- triclinic CaGe2O5, neutral O vacancy (VO) (site 5 of 5), 32-atom cell, from the pure elements: DFT-LDA (remark: doubtful: it includes the strain energy of another functional's geometry) defect formation energy 4.4 eV
- CdHgZnS3 in Imm2: DFT-LDA average volume per atom 22 A^3/atom
- 3C-SiC in F-43m, (110) surface, 9.2 Å film, hydrogen-capped: DFT (PBE) E_vac − E_VBM 5.1 eV
- WPt in P4/mmm, (101) surface, 11.4 Å film: PET-MAD-S 1.6 (machine-learned potential) surface energy per unit area 2.4 J/m2
- NaCl: DFT (PBEsol) low-frequency dielectric constant 6 [observed: static permittivity 6.12 (298 K, at 10 kHz)]
- BiSbSe2Te in R-3m, isolated sheet, 2 layers: HSE06@PBE calculated energy band gap 0.8 eV [observed: bulk BiSbSe2Te (tetradymite solid solution, R-3m): band gap 0.3 eV (77 K, scanning tunneling spectroscopy)]
- hexagonal close-packed Zn: MS2 average volume per atom 14 A^3/atom [observed: volume 15.21 Å³/atom (diffraction)]
- bct In, (001) surface, 11.2 Å film: r²SCAN+D3(BJ) work function Φ 4.1 eV [observed: In (tetragonal, I4/mmm): work function 4.12 eV]
- delta-TiH2, F incorporated on the H sublattice (FH), 1 in 16: r2SCAN meta-GGA density of states within about 0.4 eV of the Fermi energy 0.536 states/eV per atom
- Ga4TeSeS2 in Pm: DFT (PBE) electron band mass 0.30 m₀
- beta-NiAl, Zn incorporated on the Al sublattice (ZnAl), 1 in 16: DFT-LDA density of states within about 0.4 eV of the Fermi energy 0.412 states/eV per atom
- WMoS2Te2 in Cm, sheet, 3 layers: DFT (PBEsol) (remark: doubtful) work function Φ 3.3 eV